DFT-PBE gives MnFe3Co2Ni2 (Fmmm) (+1% biaxial strain in the (001) plane) a net magnetization of 2.05 μB per atom.
rSCAN predicts that rhombohedral BiFeO3 (R3c) (+1% uniaxial strain along [0001]) (remark: not the ground state) has a net magnetization of 1.00 μB per atom. Experiment gives BiFeO3 (perovskite) a saturation moment per atom of 0.01 μB (in a saturating field, 5 K, weak ferromagnetism of canted antiferromagnet, epitaxial film, SQUID magnetometry).
DFT-PBEsol gives WCoGe (P-62m) (-2% biaxial strain in the (10-10) plane) a net magnetization of 0.00 μB per atom.
DFT-PBE predicts that cubic perovskite BaRuO3 (remark: doubtful) has a net magnetization of 0.32 μB per atom. Experiment gives BaRuO3 (Pm-3m) a saturation moment per atom of 0.16 μB (3C cubic perovskite).
DFT-PBEsol gives Ba2SiMnS6 (P-3m1) a net magnetization of 0.30 μB per atom.
DFT-PBEsol predicts that inverse spinel Fe3O4 (uniaxial strain ε = +1% along [001]) has a net magnetization of 0.57 μB per atom. As measured, unstrained Fe3O4 (spinel, Fd-3m) has a saturation moment per atom of 0.6 μB (from saturation magnetisation).
LDA+U predicts that orthorhombic O4 Ta1 V1 (Cmc21) (at p = 5 GPa) has a net magnetization of 0.33 μB per atom.
vdW-DF-cx gives Na5CoSO2 (P4/mmm) (-1.5% biaxial strain in the (001) plane, other dimensions held) a net magnetization of 0.22 μB per atom.
DFT (LDA) predicts that high-temperature hexagonal CsCuCl3 (P63/mmc) has a net magnetization of 0.00 μB per atom.
DFT-PBEsol predicts that TiF3 (Pm-3m) has a net magnetization of 0.25 μB per atom.
DFT-r2SCAN gives cubic Al1 Mn2 W1 (Fm-3m) a net magnetization of 1.14 μB per atom.
PBE+U gives orthorhombic Cr1 Ni1 O4 Rb3 (Cmcm) a net magnetization of 0.33 μB per atom.
DFT-PBE predicts that KMoAl2F6 (Fm-3m) has a net magnetization of 0.30 μB per atom.
PBE+U predicts that monoclinic Nb2 Ni1 O8 Sn1 (C2/m) (+1% biaxial strain in (001), no Poisson relaxation) has a net magnetization of 0.17 μB per atom.
DFT (LDA) gives CdMnSeTe (Cm) (+1.5% uniaxial strain along [100], other dimensions held) a net magnetization of 0.00 μB per atom.
revPBE predicts that monoclinic Co2 Fe1 Te4 (C2/m) (at p = 10 GPa) has a net magnetization of 0.11 μB per atom.
DFT (LDA) gives hexagonal Ca1 Cd9 Co2 (P6/mmm) a net magnetization of 0.13 μB per atom.
WC predicts that TiTe (F-43m) has a net magnetization of 0.99 μB per atom.
DFT-PBEsol gives Fe3PtSeTe3 (P3m1) (remark: doubtful) a net magnetization of 0.56 μB per atom.
PBE+U predicts that triclinic Cd1 Ni1 O6 V2 (P1) has a net magnetization of 0.40 μB per atom.
DFT-r2SCAN predicts that triclinic Hg1 Mn6 O12 V1 (P-1) has a net magnetization of 1.25 μB per atom.
DFT (LDA) predicts that orthorhombic Ni1 O4 W1 (Cmmm) (magnetic moments reversed on every other (001) plane) has a net magnetization of 0.00 μB per atom.
r²SCANh gives CsNiCl3 (P63/mmc) (-1.2% uniaxial strain along [0001]) a net magnetization of 0.40 μB per atom.
RPBE predicts that L12 Fe3Pt (Pm-3m) (at 12 GPa) (remark: doubtful) has a net magnetization of 2.08 μB per atom. As measured, Fe3Pt (Cu3Au (L1_2) type, ordered, Pm-3m) at ambient pressure has a saturation moment per atom of 2.2 μB (extrapolated to 0 K, magnetization).